- trigonal S1 Se7 Sn3 Ti1 (space group P3m1), external pressure of 4 GPa: PET-MAD-S 1.6+D3(BJ) (machine-learned potential) volume 22.6 Å³/atom
- tetragonal Au2 F8 Mg1 (space group I422): PET-MAD-S 1.6 (machine-learned potential) volume 13.3 Å³/atom; vs expt.: Au2 F8 Mg1 (P21/c): volume = 14.02 Å³/atom (diffraction)
- cubic double perovskite Sr₂CrTaO₆, ferromagnetically ordered: r2SCAN volume 12.3 Å³/atom
- rhombohedral Hf4 La1 O14 Y3 (space group R3̄m), -1.5% biaxial strain parallel to (0001): PET-MAD-S 1.6+D3(BJ) (machine-learned potential) volume 12.9 Å³/atom
- rhombohedral In2 O6 Sn1 Sr1 (space group R3̄), +0.5% biaxial strain parallel to (0001): HSE06 volume 15.7 Å³/atom
- Hg3Sn3Se4Te2 (space group C2/m): PBEsol volume 26.0 Å³/atom
- cubic Fe1 H3 (space group Pm3̄m): rMS-RPBEl volume 4.4 Å³/atom
- monoclinic Cu1 La2 O1 P2 (space group C2/m), -1.5% biaxial strain parallel to (001): MACE-MPA-0 (machine-learned potential) volume 19.7 Å³/atom
- Co3Zn2Sn (space group P-3m1): PBE volume 13.0 Å³/atom
- trigonal Mo1 Re1 S6 Sn1 (space group P3m1): rev-vdW-DF2 volume 19.3 Å³/atom
- cubic Au2 Ga1 Mg1 (space group Fm3̄m): mBEEF volume 16.3 Å³/atom; vs expt.: Au2 Ga1 Mg1 (P63/mmc): volume = 17.91 Å³/atom (297 K, diffraction)
- rhombohedral C1 N3 Nb3 Ti1 (space group R3m), -1.5% biaxial strain parallel to (101̄0): PET-MAD-S 1.6 (machine-learned potential) volume 10.5 Å³/atom
- orthorhombic Ag1 Bi1 Zn1 (space group Cmcm): r²SCAN+rVV10 volume 22.2 Å³/atom
- Co5AlCu (space group I4mm): PBEsol volume 10.9 Å³/atom
- tetragonal Br2 H1 K1 (space group I4/mcm): PBEsol volume 27.1 Å³/atom
- NdY2O4Cl (space group P4/mmm): PBEsol volume 16.8 Å³/atom
- tetragonal Al5 Ir1 (space group P4/mmm): PBEsol volume 15.4 Å³/atom
- InCo4NiSe8 (space group F-43m): vdW-DF2 volume 21.1 Å³/atom
- tetragonal Co5 Ni2 Pd1 Pt2 (space group P4/mmm): MACE-MPA-0 (machine-learned potential) volume 12.6 Å³/atom
- IrPdGe (space group P4/nmm), +2% biaxial strain in the (100) plane: PBEsol volume 15.6 Å³/atom
- YbNi2Ge2 (space group I4/mmm), +3% uniaxial strain along [001]: r²SCAN+rVV10 volume 15.8 Å³/atom
- Mn3NbZn8 (space group P3m1), at 15 GPa: r2SCAN volume 13.0 Å³/atom
- C14H10 (space group P21), at 2 GPa: rVV10 (remark: doubtful: the cell isn't fully relaxed) volume 8.5 Å³/atom; vs expt.: C14H10 (P21) at ambient pressure: volume = 10.09 Å³/atom (diffraction)
- orthorhombic ordered Sn₀.₂₅Si₀.₇₅O₂ (space group Immm), ε_[100] = -2.25%, uniaxial: r2SCAN volume 8.8 Å³/atom
- rhombohedral Ga2 Ge1 O6 Zn1 (space group R3): sX-LDA volume 9.3 Å³/atom
- trigonal Cr1 N3 V1 Zr1 (space group P3m1): SevenNet-0 (machine-learned potential) volume 10.0 Å³/atom
- PbTiAs2O8 (space group C2/m), +3% biaxial strain in the (010) plane: r2SCAN volume 14.7 Å³/atom
- Ge2TeSe (space group P4/mmm), +0.5% uniaxial strain along [110]: r²SCAN+rVV10 volume 24.3 Å³/atom
- trigonal Ag2 Cd6 Ga1 (space group P3̄m1): PET-MAD-S 1.6 (machine-learned potential) volume 19.9 Å³/atom
- tetragonal As2 Au1 Ba4 Cu1 (space group P4/mmm): PBEsol volume 30.2 Å³/atom
- trigonal Ag1 Cu2 Ir3 (space group P3m1), -0.5% biaxial strain parallel to (101̄0): PBEsol volume 13.6 Å³/atom
- tetragonal O6 Sn1 Sr2 Ti1 (space group P4/mmm): MACE-MPA-0 (machine-learned potential) volume 13.0 Å³/atom